DFT results

Mn7Ni16Si6 (space group #225)
functional: r2SCAN+rVV10
volume: 11.7 Å³/atom

TiVN2 (space group #166)
functional: GGA-PBE
net moment: 0.00 μB/atom

wurtzite silver iodide
functional: r2SCAN+D4
net moment: 0.00 μB/atom

CeNi2Si2 (space group I4/mmm)
functional: GGA-PBEsol
log10 of the Kondo temperature in K: 3.6
share of the time for which Ce's 4f shell is empty, in the Kondo model: 43 %
mean strength of the 4f shell's mixing over the 3 eV below the Fermi level: 148 meV

SmMoO3 (space group #161)
functional: r2SCAN+U
largest altermagnetic splitting: 0.15 eV
lead of the best altermagnetic order over the best other: 18.6 meV per magnetic atom

Mn2Pd2Al (space group #139)
functional: r²SCAN
net moment: 0.00 μB/atom

TiPtSi (space group #62)
functional: r²SCAN
shear modulus: 105 GPa
Young's modulus: 269 GPa

NaAgFe2O4 (space group #194)
functional: r2SCAN+U
net moment: 0.00 μB/atom

Mn3FeCo2As3 (space group #38)
functional: r²SCAN
net moment: 1.44 μB/atom

LuAlF6 (space group #74)
functional: r²SCAN
volume: 18.4 Å³/atom

LaRe2P2 (space group I4/mmm)
functional: GGA-PBE
calculated band gap: 0.00 eV

Mn2VSe3 (space group R3m)
functional: r²SCAN
volume: 19.5 Å³/atom

BaPt2Cd4 (space group #136)
functional: GGA-PBE
density: 9.92 g/cm³
energy above competing phases: -34 meV/atom
cohesive energy: 2.75 eV/atom
states at Fermi level: 0.38 per eV per atom

TiNbCl (space group #164)
functional: vdW-DF-cx
energy of formation: -0.78 eV/atom

CaIrZn2 (space group Cmcm)
functional: r²SCAN
shear modulus: 21 GPa
Young's modulus: 55 GPa

LiCaBi (space group #216)
functional: r2SCAN+rVV10
net moment: 0.00 μB/atom

BeAl2O4 (space group R-3m)
functional: HSE
calculated least direct gap: 8.55 eV
density: 3.72 g/cm³
experiment: BeAl2O4 (Pnma): band gap 9.0 eV (single crystal, 300 K, estimate from VUV reflection and luminescence excitation spectra); BeAl2O4 (chrysoberyl, Pnma): density 3.73 g/cm³ (from specific gravity)

Th2UO6 (space group #164)
functional: r²SCAN
density: 10.29 g/cm³
energy above competing phases: 9 meV/atom
cohesive energy: 7.83 eV/atom

Rb2AuICl3 (space group Cmmm)
functional: r2SCAN+rVV10
density: 4.38 g/cm³
energy above competing phases: 56 meV/atom
cohesive energy: 2.93 eV/atom

Sc6AlSnB2 (space group #225)
functional: GGA-PBE
shear modulus: 64 GPa
Young's modulus: 153 GPa

Zr3Fe2H9 (space group #10)
functional: r²SCAN
largest atomic moment: 1.34 μB
magnetisation: 0.00 T
size of the spin polarisation at Fermi level: 0.0 %
lead of parallel spins over the best other order: -22 meV per magnetic atom

α-Zr2N2S
functional: DFT-LDA
energy of formation: -1.98 eV/atom

Sc2BrCl2 (space group #12)
functional: HSE
calculated band gap: 1.06 eV

bismuth oxysulfide (space group #12)
functional: r2SCAN+rVV10
density: 9.13 g/cm³
energy above competing phases: -45 meV/atom
cohesive energy: 3.89 eV/atom